First-principles data

compound & symmetry & system & functional & V/N [Å3/atom] & observed \\
\hline
Sr3Al2SnGe & Imm2 & - & DFT-HSE06 & 30.2 & - \\
ordered ScTe$_{0.5}$S$_{0.5}$ & R3m, #160 & - & DFT-HSE06 & 20.8 & - \\
Ga2AlBP4 & Amm2 & -4.5% uniaxial strain along [010] & r2SCAN+D4 & 17.5 & - \\
Li$_2$AuIn & F$\bar{4}$3m, #216 & - & DFT-HSE06 & 17.1 & volume = 16.90 Å³/atom (diffraction) \\
RuZr & R-3m & - & SCAN+rVV10 & 17.1 & RuZr (Pm-3m): volume = 17.21 Å³/atom (diffraction) \\
Ag$_2$CdGeSe$_2$Te$_2$ & C2, #5 & - & HISS & 29.0 & - \\
KGaSiSeS$_3$ & P1, #1 & - & SevenNet-l3i5 (machine-learned potential) & 28.2 & - \\
NbB4 & P63/mmc & - & DFT-HSE06 & 8.7 & - \\
In$_2$AlAs$_3$ & P3m1, #156 & - & PET-OMAD-S (machine-learned potential) & 26.4 & - \\
Y$_3$GaSe$_2$ & Immm, #71 & - & DFT-PBEsol & 23.6 & - \\
GeSi10C & P3m1 & -0.75% biaxial strain in the (11-20) plane & GFN1-xTB (tight binding) & 20.2 & - \\
Pd2AgZn & P4/mmm & - & PET-OMat-S (machine-learned potential) & 15.5 & - \\